* MgCd2ZnS2O2 (Amm2): HSE06+D3(BJ) calculated width of the largest electronic gap close to EF 2.282 eV, calculated energy gap between occupied and unoccupied states 2.282 eV
* RuIrO4 (P-42_1m): MACE-MPA-0 (machine-learned potential) lowest zone-center optical phonon frequency (negative if imaginary) 144.7 cm^-1
* NbWS4 (Cm), two-dimensional crystal, 2 layers thick: GGA-PBEsol D(E) averaged from about 0.2 eV below to about 0.2 eV above EF 0.461 states/eV per atom
* SnSSe (P2/m), two-dimensional crystal, 2 layers thick: PBE+D3(BJ) calculated band gap 0.8 eV [expt.: SnSSe (alloy, P-3m1): band gap = 1.59 eV (nanostructure, diffuse reflectance)]
* B20 CoSi, (001)-oriented surface, 11.0 Å thick film: SCAN electron work function 4.6 eV [expt.: CoSi (P213): work function = 4.87 eV (polycrystal)]
* B20 RhSi (P213), Sb substituting for Si, 1 in 16: GGA-PBE length of lattice vector a 4.756 Å, average distance from the impurity site to the 7 nearest atoms 2.637 Å, volume change per atom 2.370 %
* L10 CoPt (P4/mmm), (110)-oriented surface, 11.3 Å thick film: GGA-PBE (remark: doubtful: it includes the strain energy of another functional's geometry) surface formation energy 2.3 J m⁻²
* α-Ga2O3 (R-3c), (0001)-oriented surface, 6.7 Å thick film: HSE06@PBE calculated band gap 4.9 eV [expt.: bulk Ga2O3 (α, corundum, R-3c): band gap = 5.1 eV]